First-principles data

Crystal  Space group  System  Method  Remark  Result  experiment
MgTl3  P63/mmc  +1.5% axial strain in the [11-20] direction  WC  doubtful  electronic density of states near the Fermi level (within about 0.2 eV) 0.448 states/eV per atom  -
Hf2WVO8  C2/m  -  DFT-PBEsol  -  electronic density of states near the Fermi level (within about 0.4 eV) 0.448 states/eV per atom; spin polarization near EF 61.38 %; largest single-site spin moment (m_max) 2.109 Bohr magnetons  -
L10 MnPd  P4/mmm  +3% shear strain between [100] and [001]  DFT-PBEsol  -  electronic density of states near the Fermi level (within about 0.4 eV) 0.492 states/eV per atom; largest single-site spin moment (m_max) 3.672 Bohr magnetons; E_strain 4.043 meV atom⁻¹; shear component of the stress tensor 3.151 GPa  unstrained MnPd (CuAuI type, P4/mmm): ordered moment 4.4 μB (for Mn, 298 K, neutron diffraction)
C4HfMo2Ti  C2/m  -1% axial strain in the [010] direction  DFT-PBE  -  calculated band gap 0.00 eV  -
Co4PtGe  P-6m2  -  DFT-PBEsol  -  volume 11.9 Å³ per atom  -
defect chalcopyrite ZnGa2Se4  I-4  +3% biaxial strain in the (001) plane, other dimensions held  HSE06@PBE  -  calculated band gap 1.99 eV  unstrained ZnGa2Se4 (I-4): band gap 2.47 eV (powder, 295 K, diffuse reflectance)
Ba4KOP3  I4/mcm  -  SevenNet-0 (machine-learned potential)  -  C44 9.68 GPa; isotropic Poisson ratio (VRH) 0.297; polycrystalline longitudinal sound velocity 3.281 km/s; isotropic aggregate VS 1.763 km/s; Debye temperature (elastic) 188.0 K  -
AsIrPPb  P3m1  under biaxial strain of -1% in the (0001) plane  DFT-r2SCAN  -  perpendicular strain ε⊥ along the (0001) normal 0.441 %  -
GaP  I-4m2  -  PET-MAD-S 1.6 (machine-learned potential)  -  volume 16.5 Å³ per atom  GaP (F-43m): volume 20.24 Å³/atom (diffraction)
antiperovskite Cr3GaN  Pm-3m  -  PET-OMat-S (machine-learned potential)  without LO-TO splitting  highest-frequency Γ mode without LO–TO splitting 644 cm⁻¹  -
Mo3CrN4  C2/m  -  AM05  doubtful: it includes the strain energy of another functional's geometry  formation energy -0.74 eV per atom  -
Al2Ga3InN6  Cm  under biaxial strain of +1% in the (001) plane  PET-OMat-S+D3(BJ) (machine-learned potential)  -  volume 11.9 Å³ per atom  -
MoO6W  P4/mmm  under 8 GPa pressure  DFT-PBEsol  -  volume 13.3 Å³ per atom  -
TiNb2TaO8  Pm  -  SevenNet-0 (machine-learned potential)  -  G_VRH 66.59 GPa; Hill Young's modulus EH 178.3 GPa  -
Ge2N2O  Cmc21  -  DFT-PBEsol  -  volume 14.0 Å³ per atom  volume 13.68 Å³/atom (diffraction)
CdF4Mg  Cmmm  -  SevenNet-l3i5 (machine-learned potential)  -  lowest zone-centre optic mode frequency (negative when imaginary) 58.53 cm⁻¹  -
TaSbO5  I4mm  at 3 GPa  optB88-vdW  -  calculated minimum direct band gap 1.955 eV  -
MgNb3  Pm-3n  under biaxial strain of +2% in the (001) plane  DFT-PBEsol  -  volume 18.1 Å³ per atom  -
LaCo3Ga2  P6/mmm  -  DFT-PBE  -  volume 15.6 Å³ per atom  -
2H-GaSb  -  -  DFT-PBE  doubtful  C44 22.87 GPa; isotropic Poisson ratio (VRH) 0.257; Vickers hardness predicted by an empirical model 4.038 GPa; polycrystalline longitudinal sound velocity 3.921 km/s; isotropic aggregate VS 2.244 km/s; Debye temperature (elastic) 239.0 K  GaSb (F-43m): microindentation hardness 4.48 GPa, longitudinal speed of sound 4.3 km/s, transverse speed of sound 2.52 km/s; GaSb (sphalerite, F-43m): Poisson's ratio 0.3; GaSb (zincblende, F-43m): Debye temperature 266 K (300 K)
CaGe2Pd2  I4/mmm  under biaxial strain of +1.5% in the (001) plane  DFT-r2SCAN  -  a 4.353 Å; length of lattice vector c 10.01 Å; ρ_calc 6.968 g/cm³; mean distance to the closest neighbouring atom 2.671 Å; minimum first-shell distance around Ge 2.509 Å; longest Ge–neighbour distance in the first coordination sphere 2.512 Å  unstrained CaGe2Pd2 (ThCr2Si2-type tetragonal, I4/mmm): a = 4.322, c = 9.967 Å (300 K, powder XRD)
NiCuAl2  P4/mmm  -0.5% biaxial strain in the (100) plane  DFT-PBE  -  volume 12.6 Å³ per atom  -
RuRhAl2  Fm-3m  -  DFT-PBEsol  -  volume 13.1 Å³ per atom  -
SbGa4P3As2  R3m  -  PET-OMat-S (machine-learned potential)  -  volume 24.0 Å³ per atom  -